Sr2CoO2Cl2 (I4/mmm): calculated and measured properties

### Lattice constant a
| source | value | notes |
|---|---|---|
| r²SCAN | 4.036 Å | calculated |
| r²SCAN+rVV10 | 4.029 Å | calculated |
| lab | 4.063 Å | powder X-ray diffraction |

### Lattice constant c
| source | value | notes |
|---|---|---|
| r²SCAN | 15.26 Å | calculated |
| r²SCAN+rVV10 | 15.09 Å | calculated |
| lab | 15.125 Å | powder X-ray diffraction |